According to GLLB-SC, c-boron arsenide has a mean electron effective mass of 0.29 m_e.
At the hybrid DFT (HSE06) level, rock-salt calcium telluride (Fm-3m) shows a calculated band gap of 2.2 eV. As measured, it has an optical gap of 4.1 eV.
At the DFT (LDA) level, beta-tin silicon shows a volume of 15 Å³/atom. In the lab, Si (Fd-3m) shows a volume of 20.02 Å³/atom (298 K, diffraction).
According to PET-OMAD-S (machine-learned potential), InGaAlP3 (P3m1) has a volume of 22 Å³/atom.
At the DFT (LDA) level, aluminum nitride (at a pressure of 20 GPa) (remark: without LO-TO splitting) shows a highest zone-center phonon frequency of 802 cm-1. As measured, AlN (F-43m) has a highest zone-centre phonon of 646 cm⁻¹ (film, infrared spectroscopic ellipsometry).
According to SCAN, TiTaCN (P4/mmm) (remark: doubtful: it includes the strain energy of another functional's geometry) has a formation energy of -1.3 eV/atom.
At the DFT (r2SCAN) level, TiMoAl2 (I4/mmm) shows a volume of 15 Å³/atom.
According to DFT-PBEsol, Heusler TiPd2Sn (remark: without LO-TO splitting) has a highest zone-center phonon frequency of 180 cm-1.